HfTe in P-6m2 by HSE06 hybrid DFT (remark: doubtful: it includes the strain energy of another functional's geometry) => energy of formation -0.83 eV per atom
orthorhombic Ta3Mo in Immm, #71 by r2SCAN meta-GGA => density of states within about 0.2 eV of the Fermi level 0.878 states/eV per atom, mean Fermi velocity 4.965 10⁵ m/s, Drude plasma energy (mean over directions) 6.601 eV, resistivity times mean free path, ρλ (mean over directions) 6.895 10⁻¹⁶ Ω m²
tetragonal BeZn3O4 in I-42m, #121, at 2.5 GPa by HSE06 hybrid DFT => volume 10.2 Å³ per atom
YbNi2Si2 in I4/mmm, +0.75% biaxial strain in the (100) plane by r2SCAN meta-GGA => density of states within about 0.2 eV of the Fermi level 1.341 states/eV per atom, energy relative to the unstrained cell 1.172 meV/atom, mean in-plane stress, positive in tension 1.758 GPa
rhombohedral Mg2Cu3Sb in R-3m, #166 by r2SCAN+D3(BJ)-ATM => theoretical band gap 0.00 eV
trigonal RbCsPtF6 in P312, #149 by SevenNet-0 (machine-learned potential) => bulk modulus 16 GPa
rhombohedral indium gallium zinc oxide in R3m, #160 by DFT (PBEsol) => lowest optical phonon at the zone centre (negative if imaginary) 86.71 cm⁻¹
W2Pt in I4/mcm, on the lattice of W2Co by HSE06 hybrid DFT => theoretical band gap 0.00 eV
cubic WPt3 in Pm-3m, #221 by DFT (PBEsol) => density of states within about 0.2 eV of the Fermi level 1.594 states/eV per atom, mean Fermi velocity 2.894 10⁵ m/s, Drude plasma energy (mean over directions) 5.553 eV, resistivity times mean free path, ρλ (mean over directions) 5.441 10⁻¹⁶ Ω m²
phi-AgIn2, -3% biaxial strain in the (110) plane by TM (remark: doubtful) => energy relative to the unstrained cell 6.940 meV/atom
MgCdZn3Te5 in R3m by DFT (PBEsol) => volume 30.2 Å³ per atom
Li2AgSn in Fm-3m by rev-vdW-DF2 => energy of formation -0.30 eV per atom
orthorhombic MnFe2Al3 in Cmmm, #65, on the lattice of MnFe2Ga3 by DFT (PBEsol) => net moment 0.00 μB per atom
rhombohedral AlB3N3P in R3m, #160 by PET-OMat-S (machine-learned potential) => energy of formation -0.66 eV per atom
orthorhombic AuBiOTe in Cmme, #67, at 1.5 GPa by PET-MAD-S 1.6 (machine-learned potential) (remark: without LO-TO splitting) => top optical phonon 381 cm⁻¹
chalcopyrite silver gallium ditelluride, +3% biaxial strain in the (110) plane by PET-OMat-S (machine-learned potential) => volume 32.9 Å³ per atom [observed: unstrained AgGaTe2 (I-42d): volume 29.51 Å³/atom (diffraction)]
orthorhombic aluminum orthoniobate in Cmmm, #65, -1.5% uniaxial strain along [100] by DFT-LDA => energy relative to the unstrained cell 4.668 meV/atom, uniaxial stress, positive in tension -9.531 GPa
hexagonal Ti4C2SSe in P-6m2, #187 by r2SCAN+SOC => theoretical band gap 0.00 eV
Ca4N2HI in R-3m by r2SCAN meta-GGA => hole mass (harmonic mean over directions) 0.751 m_e
Na2CuSnCl6 in R3 by DFT (PBEsol) => lowest optical phonon at the zone centre (negative if imaginary) 72.86 cm⁻¹
orthorhombic CsRbLi2Hg2S4 in Cmm2, #35 by GW (G₀W₀@PBEsol) => theoretical smallest direct gap 4.041 eV
rhombohedral Ti2Pt2SnSi in R3m, #160 by r2SCAN meta-GGA => energy of formation -0.98 eV per atom
Y2NaAgS4 in Pm by DFT (PBEsol) => static permittivity 16.2
trigonal ordered CdSe0.5Te0.5 in P3m1, #156 by AFQMC => cohesive energy 2.430 eV/atom